HSE06 with spin-orbit coupling run on Pd3Te4 [C2/m] finished: HSE06 energy gap without minus with spin-orbit interaction = 0.00 eV, E_g (HSE06, no SOC) = 0.00 eV
r2SCAN+rVV10 run on C4N4Te(110) surface [P212121] finished: specific surface energy = 0.19 J m⁻²
DFT-r2SCAN run on filled skutterudite PrFe4As12 (remark: 4f moments left out; the magnetic order is undecided) finished: largest local moment = 0.38 μB, magnetization = 0.039 T, abs(P(E_F)) = 96 %, energy change from FM to the most stable non-FM ordering = 5 meV per magnetic atom [expt.: ordered moment 1.59 μB (filled skutterudite, for Pr, 2 K, in 0.5 T along [001]), saturation moment per atom 0.135 μB (filled skutterudite, single crystal, 2 K, in 5.5 T field)]
DFT-r2SCAN run on ZrCrSi [Pnma] finished: shear modulus μ = 90 GPa, Young's modulus of elasticity = 217 GPa
DFT-HSE06 run on ordered MgTe0.75Se0.25 [P-4m2] finished: calculated smallest direct gap = 3.03 eV, calculated E_g^SOC = 2.75 eV
G0W0 from r2SCAN run on Y2MoO6 [P212121] finished: calculated E_g,dir − E_g (G0W0, no excitonic effects) = 0.02 eV
DFT-r2SCAN run on GaSiO3 [I41/a] finished: magnetic moment per atom = 0.00 μB per atom
DFT-HSE06 run on tetragonal spinel trimanganese tetraoxide finished: cell volume per atom = 11.2 Å³/atom [expt.: volume 11.21 Å³/atom (diffraction)]